| Crystal | Space group | Case | Functional | Remark | Result | measured |
|---|---|---|---|---|---|---|
| monoclinic Co1 Pt3 Si4 | Pm | - | PET-OMat-S (machine-learned potential) | without LO-TO splitting | highest zone-center phonon 442 cm-1 | - |
| rhombohedral Al4 C2 Ge1 | R3m | - | DFT (PBE) | - | calculated band gap 0.0 eV | - |
| Br2 Hf1 | - | 2D form | HSE06 hybrid DFT | - | ionization potential 4.8 eV | - |
| Ni | Fm-3m | - | RPBE | - | elastic Debye temperature 477.4 K | Debye temperature = 440 K (calorimetric, low-temperature limit) |
| monoclinic Mg1 O3 Zn2 | Cm | +1.5% biaxial strain in the (001) plane | HSE06@PBE | - | calculated band gap 3.4 eV | Mg1 O3 Zn2 (alloy, P63mc): band gap = 3.99 eV (film, optical transmission) |
| CrB-type CuZr | - | - | DFT-LDA | - | density of states within about 0.2 eV of the Fermi level 0.896 states/eV per atom; energy relative to the CsCl type structure -27.94 meV/atom | - |
| orthorhombic Ge1 Mg1 O5 Ti1 | Amm2 | - | DFT (PBEsol) | - | elastic Debye temperature 630.1 K | - |
| rhombohedral Al1 Ga3 P4 | R3m | - | revTPSS | - | calculated smallest direct gap 1.762 eV | - |
| NiCo2S4 | Fd-3m | - | optB86b-vdW | doubtful: it includes the strain energy of another functional's geometry | formation energy -0.6 eV/atom | - |
| Y2Re4SiGeC2 | Amm2 | -3.6% biaxial strain in the (001) plane, other dimensions held | r2SCAN meta-GGA | - | mean in-plane stress, positive in tension -20.37 GPa | - |
| rhombohedral Hf1 N8 Si5 | R-3m | - | revTPSS | - | volume 9 Å³/atom | - |
| 14H-SiC | P3m1 | +0.8% biaxial strain in the (0001) plane | DFT (PBEsol) | - | electron effective mass 0.45 m_e | unstrained SiC (α, P63mc): electron mass = 0.6 m_e (averaged effective mass) |
| Pb2HfTiO6 | P4/mmm | - | DFT (PBEsol) | - | hole mass (harmonic mean over directions) 0.428 m_e | - |
| orthorhombic Nb2 O5 | Pbam | - | LAK | doubtful: it includes the strain energy of another functional's geometry | energy relative to the I4/mmm structure -79.35 meV/atom | - |
| tetragonal O2 Zr1 | P4<sub>2</sub>/nmc | -3% biaxial strain in the (110) plane | rigid-ion Morse (force field) | doubtful | volume 10 Å³/atom | unstrained O2 Zr1 (P42/nmc): volume = 11.13 Å³/atom (diffraction) |
| tetragonal Bi2 O2 Se1 | I4/mmm | - | PET-OMAD-S (machine-learned potential) | - | bulk modulus 84 GPa | - |
| orthorhombic Al6 Ta1 Ti1 | Cmmm | +3% biaxial strain in the (001) plane | EAM (force field) | - | energy relative to the unstrained cell 10.63 meV/atom; mean in-plane stress, positive in tension 2.726 GPa | - |
| rhombohedral Al1 Ga1 Sb2 | R3m | -0.75% uniaxial strain along [0001] | SevenNet-l3i5 (machine-learned potential) | - | lowest optical phonon at the zone centre (negative if imaginary) 42.64 cm⁻¹ | - |
| SnGeTe2 | R-3m | +0.8% biaxial strain in the (0001) plane | DFT-LDA | - | energy relative to the unstrained cell 1.038 meV/atom; mean in-plane stress, positive in tension 0.721 GPa | - |
| monoclinic As1 Nb1 O8 Sr4 | C2/m | - | DFT (PBE) | - | mean distance from the As site to its 6 nearest neighbours 2.140 Å | - |
| rhombohedral Mn1 O6 Ru1 V2 | R3 | - | PET-OMat-S (machine-learned potential) | - | bulk modulus 164 GPa | - |
| cubic O3 Zn1 Zr1 | Pm-3m | at 6 GPa | DFT (PBEsol) | doubtful | density of states within about 0.2 eV of the Fermi level 0.224 states/eV per atom | - |
| GeSnO4 | P312 | - | DFT (PBEsol) | - | volume 20 Å³/atom | - |
| tetragonal SrC2 | I4/mmm | +3% uniaxial strain along [001], other dimensions held | HSE06@PBE | - | calculated band gap 2.9 eV | - |